Calculated properties

Compound, Space group, System, Functional, Remark, Result, measured
AsNbPTa, "Pc, No. 7", "(010) facet, 9.6-Å-thick slab", BLYP, -, work function 3.7 eV, -
zinc-blende InP, F-43m, "(110) surface, 12.5 Å film", Vashishta (force field), -, specific surface energy 0.6 J/m2, "surface energy 0.86 J/m² (single crystal, (110) face, indentation bend fracture)"
As2B11Si, "C2/m, No. 12", short dopant–dopant distance, LAK, "doubtful: the cell, or its vacuum, may be too small for this result", theoretical max. energy gap near EF 0.736 eV; theoretical energy gap between occupied and unoccupied states 0.736 eV, -
ordered WSe1.5S0.5, "Cm, No. 8", "2D form, 2 layers thick", PBE+D3(BJ), -, theoretical Eg 1.2 eV, -
AlB3N4, "P-6m2, No. 187", -, rVV10, -, formation energy from the elements -0.7 eV atom⁻¹, -
zirconium oxide ZrO2, "P4_2/nmc, No. 137", -, DFT (PBE), -, average volume per atom 12 Å3/atom, volume 11.16 Å³/atom (diffraction)
lead fluoride PbF2, "Fm-3m, No. 225", "Ba_Pb, 1 in every 8 substituted", r2SCAN meta-GGA, -, a-axis lattice constant 5.952 Å; average bond length at the dopant site (8 nearest neighbors) 2.640 Å; ΔV/V (per-atom volumes) 1.678 %, -
hafnium selenide HfSe2, -, 2D form, DFT (PBEsol), -, a-axis lattice constant 3.710 Å; geometric thickness (center to center of the outermost atoms) 3.150 Å, -
As5Ga3In3Sb, "P3m1, No. 156", "Sb_Ga^0 (site 1 of 3), relative to the pure elements, supercell of 48 atoms", PET-OMat-S (machine-learned potential), -, formation energy 1.4 eV, -
polar orthorhombic HfO2, "Pca2_1, No. 29", "(010) facet, 10.1-Å-thick slab", rSCAN, -, IP 7.5 eV, -
ordered W0.5Mo0.5Se2, "C2/m, No. 12", "2D form, 2 layers thick", PET-OMat-S+D3(BJ) (machine-learned potential), -, cleaving energy 0.6 J/m2, -
hafnium tantalum silicide HfTaSi2, "R-3m, No. 166", "(11-20) facet, 3.7-Å-thick slab", DFT (PBEsol), -, density of states N(E) averaged over approximately EF ± 0.2 eV 0.529 states/eV per atom, -
wurtzite MgSe, P63mc, "(10-10) surface, 14.6 Å film", HSE06@PBE, -, theoretical Eg 3.6 eV, "bulk MgSe (zinc blende, F-43m): band gap 4.05 eV (300 K)"
CdHg2Se3Te3Zn3, "P31m, No. 157", -, Stillinger-Weber (force field), -, incompressibility 56 GPa, -
Rh, -, -, DFT (PBEsol), -, incompressibility 297 GPa, "bulk modulus 270.4 GPa (298 K, isothermal)"
lead bromide PbBr2, "Cmce, No. 64", "2D form, 3 layers thick", DFT-LDA, -, IP 7.1 eV, -
monoclinic NbTe2, C2/m, "(010) surface, 3.6 Å film", DFT (PBEsol), -, work function 5.0 eV, -
PdSeTe, "P3m1, No. 156", "S_Se (site 1 of 3), 1 in every 12 substituted", PBE+D3(BJ), -, a-axis lattice constant 3.906 Å; lattice parameter c 14.59 Å; average bond length at the dopant site (3 nearest neighbors) 2.497 Å; ΔV/V (per-atom volumes) -0.588 %, -
copper zinc sulfide CuZnS4, "P2_1/c, No. 14", "(001) facet, 5.9-Å-thick slab", DFT (PBEsol), -, density of states N(E) averaged over approximately EF ± 0.2 eV 0.343 states/eV per atom, -
Ni2SbTe2, "P6_3/mmc, No. 194", "2D form, 3 layers thick", rev-vdW-DF2, -, density of states N(E) averaged over approximately EF ± 0.2 eV 0.525 states/eV per atom, -
tungsten carbide W6C5, "C2/m, No. 12", "(110) facet, 13.1-Å-thick slab", DFT (PBE), -, work function 4.3 eV, -
Lu2GaAlO6, C2/m, -, PBE+D3, -, formation energy from the elements -2.9 eV atom⁻¹, -
CdZnO2, R3m, -, DFT (PBEsol), -, theoretical energy gap between occupied and unoccupied states 0.000 eV, -
cubic CdCl3Cs, "Pm-3m, No. 221", -, DFT-LDA, -, polycrystalline shear modulus in the Voigt-Reuss-Hill approximation 18.81 GPa; Young's modulus (Voigt–Reuss–Hill average) 49.34 GPa; elastic tensor component C11 78.85 GPa; elastic tensor component C12 25.99 GPa; elastic tensor component C44 14.94 GPa; Poisson's ratio (Voigt–Reuss–Hill average) 0.311, -